Calculated properties

1. HgZnVO₅H [Pnma]: r2SCAN+rVV10 formation energy from the elements -1.69 eV per atom
2. SnAgLiS₃ [Cc]: r2SCAN+rVV10 formation energy from the elements -0.68 eV per atom
3. HTeO2F [P212121]: r2SCAN+D4 formation energy from the elements -1.38 eV per atom
4. NbLiOCl₄ [C2]: r2SCAN+D4 formation energy from the elements -1.98 eV per atom
5. LaB₅C [P4mm]: DFT (r2SCAN) formation energy from the elements -0.36 eV per atom
6. MgPdAg [Cmmm]: DFT (r2SCAN) formation energy from the elements -0.42 eV per atom
7. CsCu3NiTe3 [Pmm2]: r2SCAN+rVV10 formation energy from the elements -0.29 eV per atom
8. Ti₂O₃F₂·4H₂O [C2/m]: r2SCAN+rVV10 formation energy from the elements -1.93 eV per atom
9. Sc₂BCl₂ [P-3m1]: r2SCAN+rVV10 formation energy from the elements -1.57 eV per atom
10. NH₄BF₄ [P-4]: r2SCAN+rVV10 formation energy from the elements -1.88 eV per atom
11. HfMgGe₂Te₆ [R3]: r2SCAN+rVV10 formation energy from the elements -0.52 eV per atom
12. ZnCuSrH [P4/nmm]: DFT (r2SCAN) formation energy from the elements -0.24 eV per atom
13. PbBr2 [P-3m1]: rev-vdW-DF2 formation energy from the elements -0.90 eV per atom; vs experiment: PbBr2 (Pnma): formation enthalpy -278.7 kJ/mol (standard enthalpy quoted from a thermochemical table)
14. NiW₂Ti₃Si₃ [Amm2]: DFT (r2SCAN) formation energy from the elements -0.66 eV per atom
15. InKH₃ [Pm-3m]: DFT (r2SCAN) formation energy from the elements -0.04 eV per atom
16. InTlCl₂ [Fm-3m]: r2SCAN+rVV10 formation energy from the elements -1.08 eV per atom
17. Ta₉O₂₅P [I-4]: hybrid DFT (HSE06) formation energy from the elements -2.91 eV per atom
18. SrCsPSe₂S₂ [Pnma]: r2SCAN+rVV10 formation energy from the elements -1.30 eV per atom
19. Sn₂LuRbO₆ [C2/m]: DFT (r2SCAN) formation energy from the elements -2.34 eV per atom
20. TiBaOF₄ [Pca2₁]: DFT (r2SCAN) formation energy from the elements -3.86 eV per atom
21. CaCu5-type lanthanum pentanickel: DFT (r2SCAN) formation energy from the elements -0.23 eV per atom; vs experiment: formation enthalpy -157.8 kJ/mol (298 K, direct reaction calorimetry)
22. Ta2ReTc [P4/mmm]: DFT (r2SCAN) formation energy from the elements -0.55 eV per atom
23. tungsten(IV) sulfide [Pnnm]: r2SCAN+rVV10 formation energy from the elements -0.53 eV per atom; vs experiment: WS2 (P63/mmc): formation enthalpy -62 kcal/mol (298 K)
24. Sc₃LuCs₄O₈ [P1]: DFT (r2SCAN) formation energy from the elements -2.90 eV per atom
25. Sr2CrSbO6 [R-3]: DFT (r2SCAN) formation energy from the elements -2.56 eV per atom
26. SrNI [C2/m]: DFT (r2SCAN) formation energy from the elements -1.20 eV per atom
27. CdCl2-type nickel(IV) oxide: r2SCAN+rVV10 formation energy from the elements -0.93 eV per atom
28. W₂LiNa₃O₈ [P1]: DFT (r2SCAN) formation energy from the elements -2.32 eV per atom
29. Ru₂NaAs₂ [I4/mmm]: rev-vdW-DF2 formation energy from the elements -0.30 eV per atom
30. Zn₂SCl₂ [I-4m2]: r2SCAN+D4 formation energy from the elements -1.24 eV per atom
31. NaKCl₂ [Pmmn]: r2SCAN+rVV10 formation energy from the elements -2.18 eV per atom
32. Mg2RhP [Fm-3m]: DFT (r2SCAN) formation energy from the elements -0.28 eV per atom